{"compound": "VCrPt6", "space_group": "P4/mmm", "method": "SevenNet-l3i5 (machine-learned potential)", "Voigt–Reuss–Hill shear modulus [GPa]": 80.05, "E_Hill [GPa]": 214.1, "stiffness matrix element C11 [GPa]": 291.8, "stiffness matrix element C12 [GPa]": 181.8, "stiffness matrix element C13 [GPa]": 180.4, "stiffness matrix element C33 [GPa]": 300.5}
{"compound": "LaCrO3", "space_group": "R-3c", "system": "-1.5% biaxial strain in the (10-10) plane", "method": "GGA-PBEsol", "maximum local spin moment [Bohr magnetons]": 2.509, "E_strain [meV per atom]": 5.391, "half-trace of the in-plane stress tensor (compression negative) [GPa]": -4.965, "lab value": "unstrained LaCrO3 (Pnma): ordered moment 2.8 μB (powder, for Cr, neutron diffraction)"}